Crystal & Symmetry & measured & Theory & Result \\
\hline
La2TeI2 & #166 & - & linear response in PBEsol & electron-phonon coupling λ 0.40 \\
Na3FeO4 & P2/c & - & hybrid DFT (HSE06) & band gap by HSE06 2.45 eV \\
Cs2LiMoF5 & #123 & - & r2SCAN+U & magnetic moment 0.00 μB per atom \\
AgZnF3 & Pm-3m & - & DFT-PBE & magnetic moment 0.00 μB per atom \\
K2Se3 & Cmc21 & volume 30.89 Å³/atom (diffraction) & r2SCAN+rVV10 & volume 29.9 Å³ per atom \\
Lu3TaO4N2 & #1 & - & hybrid DFT (HSE06) & volume 13.2 Å³ per atom \\
BaAgP & #194 & volume 25.76 Å³/atom (diffraction) & a learned potential, at 300 K with vibrations, on a structure that the potential relaxed and DFT didn't & volume at 300 K with vibrations by a learned potential 25.72 Å³ per atom \\
CoFeO2(OH)2 & #43 & - & r2SCAN+U & volume 8.1 Å³ per atom \\
CaNiC2 & #9 & - & DFT (r2SCAN) & calculated least direct gap 0.86 eV \\
Li2InGaS4 & #7 & - & hybrid DFT (HSE06) & calculated band gap 3.73 eV \\
KCuWS4 & #82 & - & DFT (r2SCAN) & volume 25.3 Å³ per atom \\
GdFe3(BO3)4 & R32 & - & r2SCAN+U & spin polarisation of a current along its best direction 0.0 %; largest altermagnetic splitting 0.00 eV; mean altermagnetic splitting 0.000 eV \\
NbMnBe & Cmcm & - & DFT (r2SCAN) & formation energy -0.12 eV per atom \\
LiReO4 & #186 & LiReO4 (phase not stated): formation enthalpy -253.4 kcal/mol (298 K) & DFT (r2SCAN) & formation energy -1.98 eV per atom \\
LiAgTe & F-43m & - & DFT (r2SCAN) & magnetic moment 0.00 μB per atom \\
Cu2Mn2OSe2 & #139 & - & DFT (r2SCAN) & calculated band gap 0.76 eV \\